Calculated properties

When D019 trititanium aluminide (+1.2% biaxial strain in the (10-10) plane) is calculated with SevenNet-0 (machine-learned potential), the V/N is 17 Å³ per atom. When unstrained Ti3Al (P63/mmc) is measured, the volume is 16.72 Å³/atom (300 K, diffraction).
When TaCoSi (Pnma) is calculated with WC, the V/N is 13 Å³ per atom.